rocksalt magnesium selenide (space group Fm-3m), uniaxial strain ∥ [111]: -3% by DFT-r2SCAN → lattice parameter a 5.443 angstrom, mass density 4.258 g/cm3, average nearest-neighbor distance 2.721 angstrom, distance from selenium to the closest atom in its first coordination shell 2.721 angstrom, d_max from Se to its first coordination shell 2.721 angstrom, ⟨ε_⊥⟩ 0.673 % [lab value: unstrained MgSe (rock salt, Fm-3m): a = 5.462 Å, density 4.2 g/cm³]
VS2 (vanadium disulfide) (space group P63mc) by BEEF-vdW (remark: doubtful: it relaxed to a cell whose proportions differ from the given one's by over 8%) → atomic volume 18.9 Å^3/atom
Pd4AuCuSn2 (space group Amm2) by DFT (LDA) → formation enthalpy -0.39 eV per atom
MoCu2Al (space group P4mm) by MACE-MPA-0 (machine-learned potential) → min. optical phonon freq. at Γ (imag. as negative) 114.8 cm^-1
CdI2-type silicon disulfide (space group P-3m1), uniaxial strain ∥ [11-20]: -1% by r2SCAN+D3(BJ) → atomic volume 18.0 Å^3/atom [lab value: unstrained SiS2 (I-42d): volume 21.34 Å³/atom (diffraction)]
InPS4 (space group I-4), +1.5% axial strain along [001] at fixed cross-section by DFT-PBEsol → E(ε) − E(0) 0.470 meV atom⁻¹, tension-positive uniaxial stress 0.480 GPa
NbMoN (space group P4/nmm) by MACE-MPA-0 (machine-learned potential) → formation enthalpy -0.68 eV per atom
Rb2Pb2S3 (space group C2/m) by DFT-r2SCAN → formation enthalpy -0.92 eV per atom